Calculated properties

ZrScP2 (space group R-3m, no. 166), +1.2% strain applied along the [0001] axis by PBEsol => DOS within ~0.2 eV of EF 0.385 states/eV per atom, ⟨vF⟩ 6.177 10⁵ m/s, E_strain 0.993 meV atom⁻¹, uniaxial stress (tension positive) 1.584 GPa
MoTa2Ti (space group P4/mmm, no. 123) by HSE06 => DOS within ~0.2 eV of EF 0.924 states/eV per atom, ⟨vF⟩ 5.219 10⁵ m/s
AuNiZr2 (space group Pmc21, no. 26) by HSE06 => DOS within ~0.2 eV of EF 0.725 states/eV per atom
V2W5 (space group C2/m) by PBEsol => DOS within ~0.2 eV of EF 0.441 states/eV per atom
InWCa2O6 (space group Fm-3m, no. 225) by PBEsol (remark: doubtful: the average over energy may be far from the value at the Fermi level itself, and can even change the other way) => DOS within ~0.2 eV of EF 0.703 states/eV per atom
Sn3Au3AgIn2 (space group P3m1, no. 156) by PBEsol (remark: doubtful) => DOS within ~0.2 eV of EF 0.296 states/eV per atom
CdRhSr2N (space group P4/mmm, no. 123) by PBEsol => DOS within ~0.2 eV of EF 0.395 states/eV per atom
Mn6SiGeC2 (space group I-42m, no. 121) by PBEsol (remark: doubtful) => DOS within ~0.2 eV of EF 0.542 states/eV per atom, spin polarisation of the electronic states near the Fermi level 10.13 %, largest local magnetic moment (spin contribution) 1.510 Bohr magnetons
Y2Au3Si (space group Pmm2), +0.5% biaxial strain in the (100) plane by r²SCAN => DOS within ~0.2 eV of EF 0.414 states/eV per atom, ⟨σ∥⟩ (tension positive) 1.324 GPa
Ti2NbSiC4 (space group P3m1, no. 156) by N12 => DOS within ~0.2 eV of EF 0.435 states/eV per atom
Pt2Rh3Fe2 (space group C2/m, no. 12), at the lattice parameters of Ir2Rh3Pt2 by r2SCAN+rVV10 => DOS within ~0.2 eV of EF 0.897 states/eV per atom, spin polarisation of the electronic states near the Fermi level -4.21 %, largest local magnetic moment (spin contribution) 3.459 Bohr magnetons
Ru2LaSrGe2 (space group P4mm, no. 99) by HISS => DOS within ~0.2 eV of EF 0.541 states/eV per atom, Voigt–Reuss–Hill shear modulus 38.13 GPa, Young's modulus (Voigt–Reuss–Hill average) 91.47 GPa, single-crystal elastic constant C11 180.3 GPa, single-crystal elastic constant C12 53.40 GPa, single-crystal elastic constant C13 29.37 GPa
ZnZr2C (space group P63/mmc, no. 194) by LDA => DOS within ~0.2 eV of EF 0.786 states/eV per atom
Ni4BSi (space group P4/mmm, no. 123) by r²SCAN => DOS within ~0.2 eV of EF 0.304 states/eV per atom
Zn5Cd (space group P-62m, no. 189) by PBEsol => DOS within ~0.2 eV of EF 0.320 states/eV per atom
Cd6ZnBa (space group P4/mmm, no. 123) by LDA => DOS within ~0.2 eV of EF 0.478 states/eV per atom
Ag2SnSbSe4 (space group P2/m), on the lattice of Ag2SnSbTe4 by AM05 => DOS within ~0.2 eV of EF 0.302 states/eV per atom
Mg4Au3Ga (space group R-3m) by mBEEF => DOS within ~0.2 eV of EF 0.269 states/eV per atom
ZnCu2RuSc4 (space group R-3m, no. 166) by LDA (VWN) => DOS within ~0.2 eV of EF 0.720 states/eV per atom
Ni2Au3Sr (space group P6/mmm, no. 191) by PBEsol+SOC => DOS within ~0.2 eV of EF 0.648 states/eV per atom, largest local magnetic moment (spin contribution) 0.113 Bohr magnetons, largest single-atom μ_orb (magnitude) 0.004 Bohr magnetons
Cu3Au-type Mn3Ge, +1.6% biaxial strain parallel to (111) by LAK => DOS within ~0.2 eV of EF 0.947 states/eV per atom, ⟨vF⟩ 3.166 10⁵ m/s, spin polarisation of the electronic states near the Fermi level -29.11 %, largest local magnetic moment (spin contribution) 3.463 Bohr magnetons; vs expt.: unstrained Mn3Ge (Pm-3m): ordered moment = 0.87 μB (powder, for Mn, saturation magnetisation per Mn)
Mo2Zr3HfSi4 (space group Amm2, no. 38), -1% biaxial strain parallel to (001) by HSE12 => DOS within ~0.2 eV of EF 0.230 states/eV per atom, E_strain 3.926 meV atom⁻¹, ⟨σ∥⟩ (tension positive) -3.800 GPa
AlFeRu2 (space group Fm-3m, no. 225), -0.8% biaxial strain parallel to (110) by r²SCAN (remark: not the ground state) => DOS within ~0.2 eV of EF 0.677 states/eV per atom, ⟨vF⟩ 3.568 10⁵ m/s, spin polarisation of the electronic states near the Fermi level 62.30 %, largest local magnetic moment (spin contribution) 3.022 Bohr magnetons, orbital magnetic moment μL of the most magnetic species 0.063 Bohr magnetons, E_strain 2.512 meV atom⁻¹
RhLaMg2 (space group Cmcm, no. 63) by r²SCAN (remark: doubtful: it relaxed to a cell whose proportions differ from the given one's by over 8%) => DOS within ~0.2 eV of EF 0.681 states/eV per atom
SnNiAu (space group P-62m, no. 189) by r2SCAN+rVV10 => DOS within ~0.2 eV of EF 0.527 states/eV per atom
Al2Rh2Si (space group P-3m1, no. 164), at the lattice parameters of Co2Al2Si by SCAN => DOS within ~0.2 eV of EF 0.322 states/eV per atom
AgRu4MoNb2 (space group P4/mmm, no. 123) by AM05 => DOS within ~0.2 eV of EF 0.814 states/eV per atom
Pd3SeS5 (space group R3, no. 146), (0001) in-plane biaxial strain of +2%, no out-of-plane cell relaxation by rev-vdW-DF2 => DOS within ~0.2 eV of EF 0.359 states/eV per atom, E_strain 9.547 meV atom⁻¹, ⟨σ∥⟩ (tension positive) 4.231 GPa
Co3YB2 (space group P6/mmm, no. 191) by PBEsol => DOS within ~0.2 eV of EF 0.533 states/eV per atom
Ta8In (space group I4/mmm) by revTPSS => DOS within ~0.2 eV of EF 1.029 states/eV per atom
Ga7CdBa2 (space group P-4m2, no. 115) by r²SCAN => DOS within ~0.2 eV of EF 0.306 states/eV per atom
W2NbGe2Si4 (space group Fmm2, no. 42) by MS-PBEl => DOS within ~0.2 eV of EF 0.280 states/eV per atom